First-principles data

Within GGA-PBEsol, Co2 I1 N1 [P3m1] (remark: doubtful) is found to have a magnetic moment of 0.1 μB per atom.
Within PW91, alpha-germanium monotelluride [R3m] is found to have a volume of 28 Å³ per atom. Experiment gives GeTe (Fm-3m) a volume of 26.81 Å³/atom (diffraction).